We ran LDA on WMoSTe3 (P3m1) (-1.2% biaxial strain in the (0001) plane) and found that its calculated smallest direct gap is 0.538 eV. When MgCdTe2 (magnesium cadmium telluride) (No. 115) (uniaxial strain ε = -0.8% along [001]) is calculated with PBEsol, the calculated smallest direct gap is 1.516 eV. When AgInSSe (No. 9) is calculated with PBEsol0, the calculated smallest direct gap is 1.706 eV. When wurtzite lithium chloride ((0001) in-plane biaxial strain of -2.4%) is calculated with HSE06@PBE, the calculated smallest direct gap is 7.412 eV. Experimentally, unstrained LiCl (Fm-3m) has a band gap of 9.4 eV. We ran HSE06@PBE on mixed-valence perovskite CsAuCl3 (uniaxial [001] strain of +2.4%, laterally clamped) and found that its calculated smallest direct gap is 1.203 eV. We ran GW (G0W0 from PBE) on Al5PAs4 (R3m) and found that its calculated smallest direct gap is 2.885 eV. When AlN (F-43m) is calculated with HSE06@PBE, the calculated smallest direct gap is 5.579 eV. As measured, AlN (F-43m) has a smallest direct gap of 5.93 eV (film, spectroscopic ellipsometry). When BaAlSiH (P3m1) is calculated with PBE, the calculated smallest direct gap is 1.181 eV. When CaMgF4 (Cmcm) is calculated with PBEsol, the calculated smallest direct gap is 5.709 eV. When rutile MgF2 (P42/mnm) (-4.5% uniaxial strain along [100]) is calculated with HSE06@PBE, the calculated smallest direct gap is 9.416 eV. In the lab, unstrained MgF2 (P42/mnm) shows a band gap of 12.2 eV. When LaLuAl2O6 (lanthanum lutetium aluminum oxide) (No. 155) is calculated with PBE0, the calculated smallest direct gap is 7.596 eV. We ran PBEsol on a nanosheet of InGaSe2 (indium gallium selenide) (ε = +3.2% along the shortest lattice translation, zero transverse strain) and found that its calculated smallest direct gap is 1.529 eV. We ran LDA on rubidium dichromate (Rb2Cr2O7) (No. 15) (uniaxial strain ε = -3% along [010]) and found that its calculated smallest direct gap is 2.668 eV. When potassium arsenite (KAsO2) (No. 166) is calculated with HSE06@PBE, the calculated smallest direct gap is 2.911 eV. We ran PBEsol on BST50 (BaSrTi2O6) (No. 107) ((100) in-plane biaxial strain of +1%) and found that its calculated smallest direct gap is 1.783 eV. Experiment gives BaSrTi2O6 (alloy, Pm-3m) a smallest direct gap of 3.96 eV (film, optical transmittance). When B3 aluminum phosphide (uniaxial strain ε = -4.5% along [110]) is calculated with GW (G0W0 from PBE), the calculated smallest direct gap is 3.834 eV. As measured, unstrained AlP (F-43m) has a smallest direct gap of 3.62 eV (experimental value from Madelung's handbook). When Sn5S3Se7 (No. 8) ((010) in-plane biaxial strain of +0.8%) is calculated with r2SCAN+rVV10, the calculated smallest direct gap is 0.941 eV. When černýite (copper cadmium tin sulfide) is calculated with PBEsol+D3 (remark: doubtful: the gap is so narrow that the bands may be crossed or inverted), the calculated smallest direct gap is 0.109 eV. As measured, Cu2CdSnS4 (I-42m) has a band gap of 1.38 eV. We ran GW (G0W0 from PBE) on 2H-tin disulfide ((0001) in-plane biaxial strain of +1%) and found that its calculated smallest direct gap is 2.317 eV. In the lab, unstrained SnS2 (CdI2 type, P-3m1) shows a smallest direct gap of 2.88 eV (single crystal, forbidden direct transitions, optical absorption). When InGaSSe (No. 187) (uniaxial strain ε = -1% along [0001]) is calculated with r2SCAN+D3(BJ), the calculated smallest direct gap is 0.981 eV. When SiGe (No. 166) (uniaxial strain ε = +1.5% along [0001]) is calculated with HSE06@PBE, the calculated smallest direct gap is 1.689 eV. When Li2TiWO6 (lithium titanium tungsten oxide) (No. 146) (uniaxial strain ε = +1.2% along [0001]) is calculated with RPBE, the calculated smallest direct gap is 2.973 eV. When In2Al3P2As3 (R3m) is calculated with HSE06+D3(BJ), the calculated smallest direct gap is 1.662 eV. We ran PBE0 on HZO (HfZrO4) (No. 115) ([001]–[110] shear strain: +6.75%) and found that its calculated smallest direct gap is 6.858 eV. When Sb2AsPO8 (No. 5) is calculated with PBE0@PBE, the calculated smallest direct gap is 5.637 eV. When SnSi5C6 (No. 157) is calculated with HSE06@PBE, the calculated smallest direct gap is 3.353 eV. We ran HSEsol on HfZrS2Se2 (No. 164) ((0001) in-plane biaxial strain of -2%) (remark: doubtful: the step to a band edge, which was taken from another method's bands, may not hold here) and found that its calculated smallest direct gap is 1.524 eV. When alpha-cristobalite-like carbon dioxide (No. 92) is calculated with GW (G0W0 from PBE), the calculated smallest direct gap is 9.807 eV. We ran HSE06@PBE on InGaAl2N4 (indium gallium aluminum nitride) (No. 111) and found that its calculated smallest direct gap is 3.104 eV. When Ge3SSeTe (No. 156) is calculated with HSE06, the calculated smallest direct gap is 0.650 eV. We ran GW (G0W0 from PBE) on Si7Ge (No. 215) and found that its calculated smallest direct gap is 0.891 eV. We ran HSE06@PBE on In2GaAlN4 (Cm) (+2.25% uniaxial strain along [100]) and found that its calculated smallest direct gap is 1.649 eV.